{"compound": "orthorhombic LiCaVO4", "space_group": "Imma, no. 74", "method": "r2SCAN meta-GGA", "remark": "without LO-TO splitting", "ω_max(Γ) [1/cm]": 856}
{"compound": "glaserite-type K3NaMo2O8", "space_group": "P-3m1, no. 164", "method": "HSE06 hybrid DFT", "remark": "without LO-TO splitting", "ω_max(Γ) [1/cm]": 955}
{"compound": "SnICl", "space_group": "P21/c", "method": "r²SCAN+rVV10", "remark": "without LO-TO splitting", "ω_max(Γ) [1/cm]": 245}
{"compound": "tetragonal MgCdGeSe4", "space_group": "I-4, no. 82", "method": "r2SCAN meta-GGA", "remark": "without LO-TO splitting", "ω_max(Γ) [1/cm]": 296}
{"compound": "monoclinic P2SeS2", "space_group": "C2, no. 5", "method": "r²SCAN+rVV10", "remark": "without LO-TO splitting", "ω_max(Γ) [1/cm]": 485}
{"compound": "HgHfF6", "space_group": "R-3", "method": "r2SCAN meta-GGA", "remark": "without LO-TO splitting", "ω_max(Γ) [1/cm]": 618}
{"compound": "trigonal Sn2SeI2", "space_group": "P-3m1, no. 164", "method": "r²SCAN+rVV10", "remark": "without LO-TO splitting", "ω_max(Γ) [1/cm]": 150}
{"compound": "trigonal Na2ZrBr6", "space_group": "P-31m, no. 162", "method": "r²SCAN+rVV10", "remark": "without LO-TO splitting", "ω_max(Γ) [1/cm]": 232}
{"compound": "monoclinic Ti2O3(C2O4)", "space_group": "P2/m, no. 10", "method": "r²SCAN+rVV10", "remark": "without LO-TO splitting", "ω_max(Γ) [1/cm]": 1599}
{"compound": "NaSiBO4", "space_group": "P63", "method": "r²SCAN+rVV10", "remark": "without LO-TO splitting", "ω_max(Γ) [1/cm]": 1128}
{"compound": "alpha-magnesium sulfate", "method": "r²SCAN+rVV10", "remark": "without LO-TO splitting", "ω_max(Γ) [1/cm]": 1278, "experiment": "MgSO4 (Pnma): highest zone-centre phonon = 1256 cm⁻¹ (powder, Raman spectroscopy)"}
{"compound": "Li6Zr4S11", "space_group": "P-1", "method": "r2SCAN meta-GGA", "remark": "without LO-TO splitting", "ω_max(Γ) [1/cm]": 399}
{"compound": "rhombohedral lithium metavanadate", "space_group": "R3c, no. 161", "method": "r2SCAN meta-GGA", "remark": "without LO-TO splitting", "ω_max(Γ) [1/cm]": 917}
{"compound": "triclinic ScMoO4", "space_group": "P-1, no. 2", "method": "r²SCAN+rVV10", "remark": "without LO-TO splitting", "ω_max(Γ) [1/cm]": 835}
{"compound": "NaNO3", "space_group": "Cc", "method": "r2SCAN meta-GGA", "remark": "without LO-TO splitting", "ω_max(Γ) [1/cm]": 1406, "experiment": "NaNO3 (R-3c): highest zone-centre phonon = 1384 cm⁻¹ (powder, film, micro-Raman)"}
{"compound": "orthorhombic PbHg(SCN)4", "space_group": "I222, no. 23", "method": "r2SCAN meta-GGA", "remark": "without LO-TO splitting", "ω_max(Γ) [1/cm]": 2140}
{"compound": "monoclinic lithium trifluoroberyllate", "space_group": "C2/c, no. 15", "method": "r²SCAN+rVV10", "remark": "without LO-TO splitting", "ω_max(Γ) [1/cm]": 942}
{"compound": "post-perovskite sodium zinc fluoride", "method": "r2SCAN meta-GGA", "remark": "without LO-TO splitting", "ω_max(Γ) [1/cm]": 472}
{"compound": "orthorhombic NaAlSe2", "space_group": "Fdd2, no. 43", "method": "r²SCAN+rVV10", "remark": "without LO-TO splitting", "ω_max(Γ) [1/cm]": 389}
{"compound": "Ce2ZrO6", "space_group": "P-3m1", "method": "r2SCAN meta-GGA", "remark": "without LO-TO splitting", "ω_max(Γ) [1/cm]": 569}
{"compound": "monoclinic CsNaPdP2", "space_group": "C2/m, no. 12", "method": "r²SCAN+rVV10", "remark": "without LO-TO splitting", "ω_max(Γ) [1/cm]": 527}
{"compound": "monoclinic LaLuW2N6", "space_group": "Pc, no. 7", "method": "r²SCAN+rVV10", "remark": "without LO-TO splitting", "ω_max(Γ) [1/cm]": 978}
{"compound": "trigonal potassium aluminum molybdate", "space_group": "P-3m1, no. 164", "method": "r2SCAN meta-GGA", "remark": "without LO-TO splitting", "ω_max(Γ) [1/cm]": 1016, "experiment": "highest zone-centre phonon = 1003 cm⁻¹ (powder, 295 K, Raman spectroscopy)"}
{"compound": "cubic dibarium silicide", "space_group": "Fm-3m, no. 225", "method": "HSE06 hybrid DFT", "remark": "without LO-TO splitting", "ω_max(Γ) [1/cm]": 161}
{"compound": "TlPdPS4", "space_group": "P42/mcm", "method": "r²SCAN+rVV10", "remark": "without LO-TO splitting", "ω_max(Γ) [1/cm]": 604}
{"compound": "orthorhombic RbAuS", "space_group": "Cmcm, no. 63", "method": "r2SCAN meta-GGA", "remark": "without LO-TO splitting", "ω_max(Γ) [1/cm]": 325}
{"compound": "rhombohedral KNaB2O4", "space_group": "R32, no. 155", "method": "r2SCAN meta-GGA", "remark": "without LO-TO splitting", "ω_max(Γ) [1/cm]": 1573}
{"compound": "Pr4O5Se", "space_group": "Pm", "method": "r2SCAN meta-GGA", "remark": "without LO-TO splitting", "ω_max(Γ) [1/cm]": 521}
{"compound": "KI2O5F", "space_group": "Cm", "method": "r²SCAN+rVV10", "remark": "without LO-TO splitting", "ω_max(Γ) [1/cm]": 835}
{"compound": "triclinic Sr4Re7O28Cl", "space_group": "P1, no. 1", "method": "r2SCAN meta-GGA", "remark": "without LO-TO splitting", "ω_max(Γ) [1/cm]": 1032}
{"compound": "Rb2UTiO6", "space_group": "P4mm", "method": "r2SCAN meta-GGA", "remark": "without LO-TO splitting", "ω_max(Γ) [1/cm]": 807}
{"compound": "BaGeF6", "space_group": "R-3m", "method": "r²SCAN+rVV10", "remark": "without LO-TO splitting", "ω_max(Γ) [1/cm]": 633}